We ran BEEF-vdW on monoclinic RbCdIrBr4Cl2 in C2 and found that its mean atomic volume is 34 Å3/atom.
When monoclinic Ca3Cd2P4 in C2/m is calculated with r2SCAN, the mean atomic volume is 22 Å3/atom.
We ran PBEsol on In5P3SO2 in Pmm2 and found that its mean atomic volume is 24 Å3/atom.
We ran HSE06 on monoclinic HfO2 in P21/c and found that its mean atomic volume is 11 Å3/atom. Experimentally, it has a volume of 11.53 Å³/atom (diffraction).